Computed values

| compound | space group | system | theory | atomic volume [Å^3/atom] | lab value |
|---|---|---|---|---|---|
| CaZn2Sb2 | P-3m1 | - | r2SCAN+D4 | 25.1 | volume 25.50 Å³/atom (diffraction) |
| Na2O | Fm-3m | -1% uniaxial strain along [001] | optB88-vdW | 14.0 | unstrained Na2O (Fm-3m): volume 14.25 Å³/atom (diffraction) |
| Li3AuO | Pm-3m | - | DFT-PBE | 12.6 | - |
| zinc-blende AlP | F-43m | - | SCAN | 20.4 | - |
| MgZn2O3 | I4/mmm | uniaxial strain ε = -2.25% along [001] | rigid-ion Morse (force field) | 9.1 | - |
| TiNb2N3 | P-6m2 | - | DFT-PBE | 10.6 | - |
| cubic BaF2 | Fm-3m | -3% biaxial strain in the (111) plane | r2SCAN+rVV10 | 18.8 | unstrained BaF2 (Fm-3m): volume 19.86 Å³/atom (diffraction) |
| AlBP2 | P3m1 | uniaxial strain ε = -1.5% along [1-100] | PET-OMat-S (machine-learned potential) | 16.0 | - |
| zinc-blende HgSe | F-43m | - | SCAN | 29.1 | volume 27.98 Å³/atom (diffraction) |
| rutile SnO2 | - | - | vdW-DF-cx | 12.7 | volume 11.97 Å³/atom (diffraction) |
| Sr2ZnAs2 | I4/mmm | - | PET-MAD-S 1.6 (machine-learned potential) | 31.7 | - |
| Al2NP | P3m1 | - | PET-OMAD-S (machine-learned potential) | 15.0 | - |
| alpha-Sn | Fd-3m | ε_biax = +2.4% in the (111) plane | DFT-PBE | 37.8 | unstrained Sn (Fd-3m): volume 34.19 Å³/atom (diffraction) |
| β′-CuZn | - | - | MACE-MPA-0 (machine-learned potential) | 13.0 | volume 12.77 Å³/atom (diffraction) |
| ceria (CeO2) | Fm-3m | -1% biaxial strain in the (001) plane | LAK | 13.6 | unstrained CeO2 (Fm-3m): volume 13.18 Å³/atom (298 K, diffraction) |
| GaAl2P3 | I-4m2 | - | DFT-PBEsol | 20.4 | - |
| KAs4O6I | P6/mmm | - | DFT (LDA) | 17.4 | volume 18.35 Å³/atom (diffraction) |
| Ag2CuIn | I-4m2 | - | PET-MAD-S 1.6 (machine-learned potential) | 16.8 | - |
| ordered Mg0.5Zn0.5S0.5Se0.5 | P3m1 | - | PET-OMAD-S (machine-learned potential) | 22.5 | - |
| Hf2TaC2N | P3m1 | - | DFT-PBE | 11.9 | - |
| W | Im-3m | - | DFT-PBEsol | 15.7 | volume 15.85 Å³/atom (diffraction) |
| BeSnS2 | P-4m2 | - | DFT (LDA) | 20.3 | - |
| B4 MgSe | - | - | MACE-MPA-0 (machine-learned potential) | 27.1 | - |
| ordered Cd0.5Zn0.5S | P-4m2 | ε_biax = +2.4% in the (001) plane | Stillinger-Weber (force field) | 22.7 | - |
| 2H-CuScO2 | P63/mmc | - | DFT-PBE | 13.1 | volume 12.78 Å³/atom (11 K, diffraction) |
| ordered Hf0.5Ti0.5C | P4/mmm | - | DFT-PBEsol | 11.2 | - |
| LiMgAs | F-43m | at 5 GPa | LDA+SOC | 17.4 | - |
| smithsonite (ZnCO3) | R-3c | - | DFT (r2SCAN) | 9.4 | volume 9.39 Å³/atom (diffraction) |
| CsCl-type MgRh | Pm-3m | - | PET-OMAD-S (machine-learned potential) | 14.6 | volume 14.88 Å³/atom (diffraction) |
| SrGaGeH | P3m1 | +3% biaxial strain in the (0001) plane | vdW-DF-C09 | 19.7 | - |
| ordered Mg0.25Zn0.75O | Cm | - | DFT-PBEsol | 11.9 | - |
| Pd | - | ε_biax = -3% in the (001) plane | DFT-PBEsol | 14.3 | unstrained Pd (Fm-3m): volume 14.75 Å³/atom (diffraction) |